First-principles data

Crystal	Space group	System	Theory	Remark	Calculated minimum direct band gap [eV]	expt.
HfZrSnO6	P3m1	at 7.5 GPa	DFT-PBEsol	-	3.043	-
ordered In<sub>0.75</sub>Al<sub>0.25</sub>N	C2/m, monoclinic	-	DFT-PBE	-	0.713	-
HfNiSi	F-43m, cubic	-	DFT-HSE06	-	1.604	-
LaScAl2O6	P21/c	-	optB86b-vdW	-	3.844	-
H<sub>4</sub>NF phase I	-	-	HSE06@PBE	-	8.501	-
InGaAlP<sub>3</sub>	P3m1, trigonal	under biaxial strain of +3% in the (0001) plane	HSEsol	-	1.574	-
SnHfSiO<sub>6</sub>	P2, monoclinic	-	DFT-PBEsol	-	3.366	-
Sc3GaAl2N6	Amm2	+1.2% biaxial strain in the (100) plane	DFT (LDA)	-	1.536	-
double perovskite Na<sub>2</sub>LiAlH<sub>6</sub>	-	-	DFT-r2SCAN	-	3.495	-
zinc blende ZnS	-	under biaxial strain of +2% in the (001) plane	DFT-PBE	-	1.843	unstrained ZnS (sphalerite, F-43m): band gap 3.7 eV (0 K)
Hf<sub>2</sub>N<sub>2</sub>S	P6<sub>3</sub>/mmc, hexagonal	under biaxial strain of -3% in the (0001) plane	HSE06@PBE	-	3.322	-
6H-SiC	P63mc	-1.5% uniaxial strain along [0001]	DFT-PBEsol	-	3.029	unstrained SiC (3C, F-43m): smallest direct gap 6.0 eV (298 K)
cubic Ba<sub>2</sub>BiTaO<sub>6</sub>	Fm-3m, cubic	under biaxial strain of +1.6% in the (001) plane	DFT-HSE06	-	3.781	Ba2BiTaO6 (R-3): band gap 3.2 eV (film, 40 nm, optical absorption)
ordered GaP<sub>0.5</sub>As<sub>0.5</sub>	P3m1, trigonal	-	PBE+D3(BJ)	-	0.908	GaP0.5As0.5 (alloy, F-43m): smallest direct gap 2.04 eV (polycrystal, 1e+17 carriers per cm³, 300 K, electroreflectance)
ZnSiN<sub>2</sub>	P3m1, trigonal	-	HSEsol	-	1.857	-
ZrGeO<sub>4</sub>	Cmmm, orthorhombic	-	vdW-DF-cx	-	1.254	-
KSbSe2	P2/c	-	DFT-r2SCAN	doubtful: this method may have relaxed the cell to another structure than the given one	1.476	-
tetragonal TlS	I4/mcm	-	HSEsol	-	1.489	TlS (α-NaFeO2 type, R-3m): optical gap 1.0 eV (normal conditions, approximate, optical absorption)
rutile HfO2	P42/mnm	-	WC	-	3.927	HfO2 (monoclinic, P21/c): smallest direct gap 5.61 eV (powder, 300 K, diffuse reflectance)
GaAl5As6	Pmm2	+3% biaxial strain in the (001) plane, other dimensions held	PBE+D4	-	0.914	-
h-MgO	P63/mmc	-	GW (G₀W₀@PBE)	-	5.795	MgO (rock salt, Fm-3m): band gap 7.83 eV
ordered Ge<sub>0.3</sub>Si<sub>0.7</sub>	R3m, rhombohedral	under biaxial strain of +3% in the (0001) plane	DFT-PBE	-	0.418	-
LiS<sub>2</sub>O<sub>2</sub>Cl	Imm2, orthorhombic	-	r2SCAN+D3(BJ)	-	2.486	-
ordered Sn<sub>0.1</sub>Si<sub>0.4</sub>Ge<sub>0.5</sub>	Cm, monoclinic	+0.75% [010] uniaxial strain	DFT-PBE	-	0.634	-